Computed values

formula, space group, case, functional, remark, result, experimental value
VSSe, "P3m1, no. 156", "freestanding sheet, 1 layer", PBE+D3(BJ), doubtful, enthalpy of formation -0.72 eV per atom, -
ZrHf2Se6, "R-3, no. 148", "neutral Hf monovacancy (VHf), 36-atom cell", PBE+D3(BJ), -, mean outward displacement of first-shell atoms from the defect site -0.007 Å; largest host-atom relaxation distance 0.072 Å, -
Zr2SrBaO6(100) surface, "I-42m, no. 121", 5.8 Å film, PBEsol, -, E_vac − E_VBM 5.10 eV, -
Si7Ge2C2Sn3, "Cm, no. 8", -, GFN1-xTB (tight binding), -, cell volume per atom 20.3 A^3/atom, -
HfSeS, Cm, "sheet, 2 layers", LDA, -, calculated min. direct gap 1.333 eV, -
Zn2BeS3(11-20) surface, "P3m1, no. 156", 5.5 Å film, HSE06@PBE, -, calculated min. direct gap 3.770 eV, -
Y2TeSe, R-3m, "neutral Se vacancy, 28-atom cell, from the pure elements", PBEsol, -, energy of formation 4.27 eV, -
B4N3P, "Cm, no. 8", "O substituting for N (ON) (site 2 of 3), 1 in 12", MACE-MPA-0 (machine-learned potential), -, substitutional energy -1.48 eV, -
β-SrSi2, "I41/amd, no. 141", -, MACE-MPA-0 (machine-learned potential), -, cell volume per atom 22.7 A^3/atom, volume = 22.63 Å³/atom (diffraction)
InGaSe2, -, sheet, PBEsol, doubtful, E_vac − E_VBM 5.91 eV, -
MoNbTi2N4, "P-3m1, no. 164", -, LAK, -, average DOS within approximately ±0.4 eV of the Fermi level 0.570 states/eV per atom, -
hexagonal close-packed Tl(0001) surface, -, 8.3 Å film, PBEsol, -, average DOS within approximately ±0.2 eV of the Fermi level 0.826 states/eV per atom, -
TiZrHf2S8, "P2/m, no. 10", -, rev-vdW-DF2, doubtful: it includes the strain energy of another functional's geometry, energy relative to the composition-weighted average of HfZrS4 and HfTiS4 in their P-3m1 forms 2.567 meV per atom, -
Al2CoRh, "P4/mmm, no. 123", -, PBE, without LO-TO splitting, highest-frequency Γ mode without LO–TO splitting 412 1/cm, -
Ni4ZrAs2, "P42/mnm, no. 136", -, PBEsol, -, a-axis lattice constant 6.992 Å; c-axis lattice parameter 3.719 Å; density ρ 8.693 g/cm3; avg. NN distance rNN 2.396 Å; shortest interatomic distance 2.328 Å, -
NiAs-type CrSb(11-20) surface, -, 4.0 Å film, LDA, -, surface energy σ 1.17 J m⁻², -
rock-salt SnSb, Fm-3m, "(001) surface, 12.4 Å film", PBE, -, vacuum work function 4.54 eV, -
ZrN(10-10) surface, "P63/mmc, no. 194", 8.2 Å film, r²SCAN, -, vacuum work function 3.57 eV, ZrN (Fm-3m): work function = 3.9 eV
ZnCu, "R-3m, no. 166", -, PBE, doubtful, average DOS within approximately ±0.4 eV of the Fermi level 0.247 states/eV per atom, -
AgCo(11-20) surface, "P-6m2, no. 187", 5.3 Å film, PBEsol, -, avg. NN distance rNN 2.400 Å; distance between the top and bottom atomic planes of the slab 4.256 Å; shortest interatomic distance 2.188 Å, -
GaIn3P4(010) surface, "Cm, no. 8", 10.2 Å film, r²SCAN, -, avg. NN distance rNN 2.444 Å; distance between the top and bottom atomic planes of the slab 8.790 Å; shortest interatomic distance 2.322 Å, -
MgGeO3, C2/m, -, PBEsol, -, a-axis lattice constant 11.06 Å; unit cell dimension b 2.949 Å; c-axis lattice parameter 6.463 Å, -
ZnCdTe2(11-20) surface, "P3m1, no. 156", 4.5 Å film, PBE+D3, doubtful: it includes the strain energy of another functional's geometry, surface energy σ 0.36 J m⁻², -
Nb4Zr2CaSrO16, "C2, no. 5", -, MACE-MPA-0 (machine-learned potential), -, enthalpy of formation -3.04 eV per atom, -
m-ZrO2, -, "H substituting for O (HO) (3-fold site), 1 in 16", PBE, doubtful: it includes the strain energy of another functional's geometry, substitutional energy 5.33 eV, -
GeSiN2O(001) surface, "P21, no. 4", 9.6 Å film, PBEsol, -, electron affinity 3.84 eV, -
InAgAu, "F-43m, no. 216", "Pb substituting for In (PbIn), 1 in 8", AM05, -, average DOS within approximately ±0.4 eV of the Fermi level 0.360 states/eV per atom, -
Ni3IrGeSi3, "Pm, no. 6", -, r2SCAN+rVV10, -, average DOS within approximately ±0.4 eV of the Fermi level 0.269 states/eV per atom, -
Si2CGe, "P3m1, no. 156", -, optB88-vdW, -, average DOS within approximately ±0.4 eV of the Fermi level 0.126 states/eV per atom, -
SnCdI3Br, "Cm, no. 8", -, LDA, -, calculated Eg 1.54 eV, -
ZrHfP2ICl, -, freestanding sheet, r²SCAN, -, E_vac − E_VBM 5.80 eV, -
wurtzite GaN(10-10) surface, "P63mc, no. 186", 5.6 Å film, HSE06@PBE, -, electron affinity 3.64 eV, "electron affinity = 4.06 eV ((10-10) face, scanning tunnelling spectroscopy in vacuum)"